PET-MAD-S 1.6 (machine-learned potential) predicts that Nb1 Rb3 Se1 Te3 (space group R3m) (-1.2% equibiaxial strain in (0001)) has a volume of 41.1 Å³/atom.
OFR2 predicts that Cr1 Ti4 (space group I4/m) has a volume of 15.7 Å³/atom.
r²SCAN gives BaMg2Sb2 (space group P-3m1) a volume of 32.6 Å³/atom. When it is measured, the volume is 31.92 Å³/atom (diffraction).
SevenNet-0+D3(BJ) (machine-learned potential) gives InNH2 (space group P3m1) a volume of 13.7 Å³/atom.
r²SCAN predicts that Al2 Cd1 Co3 (space group P4/mmm) has a volume of 12.3 Å³/atom.
PET-MAD-S 1.6 (machine-learned potential) gives Ga1 O4 Sc1 Zn1 (space group R3m) a volume of 11.3 Å³/atom.
SevenNet-0 (machine-learned potential) gives Cr1 Mo3 (space group Immm) (-1% equibiaxial strain in (001)) a volume of 14.9 Å³/atom.
SevenNet-l3i5 (machine-learned potential) gives F6 Mg1 Pd1 (space group Fm3̄m) a volume of 15.3 Å³/atom. Experiment gives F6 Mg1 Pd1 (R-3) a volume of 12.06 Å³/atom (diffraction).
HSE06 predicts that Au1 Cu2 Pd1 Pt1 (space group Cm) (P = 10 GPa) has a volume of 13.7 Å³/atom.
optB88-vdW predicts that Ca1 Cs1 F1 H2 (space group P4/mmm) has a volume of 19.0 Å³/atom.
SevenNet-0 (machine-learned potential) predicts that Rb2LiIrO6 (space group Fm-3m) has a volume of 14.5 Å³/atom.
PET-OMAD-S+D3(BJ) (machine-learned potential) predicts that Cl4 Hg1 Ti2 (space group C2/m) (P = 1 GPa) has a volume of 21.3 Å³/atom.
MS-PBEl predicts that Mg1 O6 Si1 Y2 (space group I4/m) has a volume of 10.4 Å³/atom.
r²SCAN gives Cu1 Ge1 Rh2 (space group Fm3̄m) a volume of 13.1 Å³/atom.
LAK gives WTiSi2 (space group P4mm) a volume of 14.6 Å³/atom.
rSCAN predicts that Cd1 Ga1 Ir1 Rh1 (space group F4̄3m) has a volume of 15.0 Å³/atom.